Computed values

Task: estimate the DFT-HSE06 result for MgZn2O3 [P31m].
Answer: computed VBM–CBM gap 3.26 eV
Measurements on MgZn2O3 (alloy, P63mc) find a band gap of 3.99 eV (film, optical transmission).

Q: What does r2SCAN+rVV10 give for the (01-12) surface of Tl8TiO6 [R-3]?
A: The surface formation energy is 0.29 J/m^2.

Task: estimate the DFT-r2SCAN result for CsHf12N15 [P-62m, hexagonal].
Answer: mean atomic volume 15.1 A^3/atom

Q: What does DFT-r2SCAN give for a (0001)-oriented C2Hf3Hg2N2Zr2 surface [R-3m, rhombohedral]?
A: The work function is 4.44 eV.

Task: estimate the r2SCAN+rVV10 result for a (101)-oriented BO4Pa surface [Pmma, orthorhombic].
Answer: surface formation energy 0.94 J/m^2

Q: What does DFT-r2SCAN give for a (101)-oriented Mn4N5Sc surface [C2/m, monoclinic]?
A: The surface formation energy is 1.06 J/m^2.

Q: What does DFT-r2SCAN give for GaIr9Si3Zn5 [P3m1, trigonal]?
A: The mass density is 15.42 g/cm3, the cohesive energy (E_coh) is 5.37 eV per atom and the DOS(E_F) is 0.133 per eV per atom.

Q: What does DFT-r2SCAN give for C2O6Sn [P21/c, monoclinic]?
A: The mean atomic volume is 11.3 A^3/atom.